First-principles data

With PET-OMat-S (machine-learned potential), we obtain for B-type Lu2O3 a volume of 13 Å³ per atom. As measured, Lu2O3 (I213) has a volume of 13.94 Å³/atom (diffraction).
Calculations on cubic RhPt (Pm-3m) with HSE12 yield a volume of 15 Å³ per atom.
With PET-OMAD-S+D3(BJ) (machine-learned potential), we obtain for CuInBr4 (I-4) a volume of 27 Å³ per atom.
Calculations on CuAu-I ordered InGaAs2 (P-4m2) with LDA yield a volume of 25 Å³ per atom.
With HSE12s, we obtain for rhombohedral MgRh5 (R32) (-1.2% isotropic strain within the (0001) plane) a volume of 13 Å³ per atom.
With MACE-MPA-0 (machine-learned potential), we obtain for perovskite YRuO3 (+0.8% isotropic strain within the (010) plane) a volume of 12 Å³ per atom.
With r2SCAN, we obtain for Mg2HgO3 (P42/mmc) a volume of 17 Å³ per atom.
Calculations on trigonal Hf2Ti2CN3 (P3m1) with HSE06 yield a volume of 11 Å³ per atom.